[PBE0@PBE] ordered W0.5Mo0.5Se2 (Cm): calculated band gap = 1.92 eV [measured: W0.5Mo0.5Se2 (monolayer, P63/mmc): optical gap = 1.57 eV (monolayer, 300 K, photoluminescence)]
[HSE06] Pb2Ge6S3Se5, ultrathin sheet: calculated band gap = 1.37 eV
[GGA-PBE] ordered Hf0.5Zr0.5O2 (P21/m): calculated band gap = 4.30 eV
[r²SCAN] NbVO5 (Cm), (010) surface, 5.6 Å film: calculated band gap = 2.02 eV